First-principles data

Task: estimate the DFT-PBEsol result for Nb4AuGaC2 [P-6m2].
Answer: lowest optical phonon at the zone centre (negative if imaginary) 72.57 cm⁻¹, resistivity from phonons at 300 K (in the basal plane) 17.05 μΩ cm, resistivity from phonons at 300 K (along c) 108.7 μΩ cm, electron-phonon coupling constant λ 0.299 and electrons' mean free path at 300 K 7.764 nm

Task: estimate the DFT-HSE06 result for hexagonal Co3Ni [#187].
Answer: theoretical band gap 0.0 eV

Q: What does DFT-HSE06 give for cubic Br6HfRb2 [#225]?
A: The theoretical smallest direct gap is 4.427 eV.

Task: estimate the DFT-PBEsol result for tetragonal Ba2O6TaTi [#123].
Answer: elastic constant C33 351.7 GPa, elastic constant C44 102.9 GPa, Poisson's ratio (Hill average) 0.249, longitudinal speed of sound in a polycrystal 6.531 km/s, transverse speed of sound in a polycrystal 3.775 km/s and elastic Debye temperature 529.7 K

Q: What does HSEsol give for trigonal C4Ge2NbSi5 [#156]?
A: The density of states within about 0.4 eV of the Fermi level is 0.236 states/eV per atom.

Task: estimate the PET-OMAD-S (machine-learned potential) result for monoclinic AuKRbSb [#11] (remark: without LO-TO splitting).
Answer: top optical phonon 180 cm⁻¹

Task: estimate the optB86b-vdW result for BaSnTe [P-6m2].
Answer: density of states within about 0.2 eV of the Fermi level 0.580 states/eV per atom and mean Fermi velocity 5.706 10⁵ m/s

Task: estimate the DFT (LDA) result for CrB-type BV.
Answer: energy of formation -0.9 eV per atom
Experiment gives it a formation enthalpy of -138.49 kJ/mol (298 K).

Task: estimate the SCAN result for tetragonal As2BaRuTa [#119].
Answer: density of states within about 0.2 eV of the Fermi level 0.506 states/eV per atom

Q: What does PBEsol+SOC give for Fe2Pt3 [I4/mmm]?
A: The density of states within about 0.2 eV of the Fermi level is 0.767 states/eV per atom, the largest spin moment on one atom is 2.930 μB and the largest orbital moment on one atom, in size is 0.063 μB.

Q: What does DFT-HSE06 give for orthorhombic ordered Ti2BiSb2.5As0.5 [#38]?
A: The theoretical band gap is 0.0 eV.

Task: estimate the TASK result for orthorhombic BiFe2O8Sb [#71] (+2.4% uniaxial strain along [100]).
Answer: net moment 0.0 μB per atom

Q: What does DFT-r2SCAN give for rhombohedral La6MoO12 [#148] (remark: without LO-TO splitting)?
A: The top optical phonon is 722 cm⁻¹.

Q: What does r2SCAN+rVV10 give for triclinic AlBeInS3Se [#1]?
A: The energy of formation is -1.1 eV per atom.

Q: What does SevenNet-l3i5 (machine-learned potential) give for trigonal F6SnSr [#149] (+5.4% shear strain between [11-20] and [1-100])?
A: The energy relative to the unstrained cell is 1.210 meV/atom and the shear stress is 0.401 GPa.

Q: What does vdW-DF-cx give for trigonal MgO [#156]?
A: The volume is 12 Å³ per atom.
Measurements on MgO (Fm-3m) find a volume of 9.35 Å³/atom (300 K, diffraction).

Q: What does r2SCAN+rVV10 give for rhombohedral FeLa2MnO6 [#148]?
A: The density of states within about 0.2 eV of the Fermi level is 0.170 states/eV per atom, the spin polarisation near the Fermi level is -80.60 % and the largest spin moment on one atom is 3.444 μB.

Q: What does DFT-PBEsol give for rhombohedral ordered Ga0.25Al1.75NSb [#160]?
A: The volume is 17 Å³ per atom.

Task: estimate the DFT-r2SCAN result for rhombohedral B2GeMgO6 [#148] (+4.5% biaxial strain in the (11-20) plane).
Answer: lattice constant c 15.05 Å, density 3.820 g/cm³, mean distance to the nearest neighbour 1.506 Å, shortest distance from B to its first shell of neighbours 1.376 Å, longest distance from B to its first shell of neighbours 1.390 Å and strain normal to the (11-20) plane -1.785 %

Q: What does DFT-r2SCAN give for tetragonal ordered AlAs0.2Sb0.8 [#82] (at 1 GPa)?
A: The change in volume is -1.615 %.

Task: estimate the LC-ωPBE result for Sr2AlNbO6 [Fm-3m] (+1% biaxial strain in the (111) plane).
Answer: theoretical band gap 10.0 eV

Task: estimate the DD-r2SCANH result for monoclinic ordered GaAlTe2.5Se0.5 [#8].
Answer: theoretical band gap 1.6 eV

Task: estimate the DFT (LDA) result for MnCoNi3 [Cm].
Answer: density of states within about 0.4 eV of the Fermi level 1.565 states/eV per atom, spin polarisation near the Fermi level -6.37 % and largest spin moment on one atom 2.564 μB

Q: What does LAK give for tetragonal Au2BaSc [#123]?
A: The energy of formation is -0.7 eV per atom.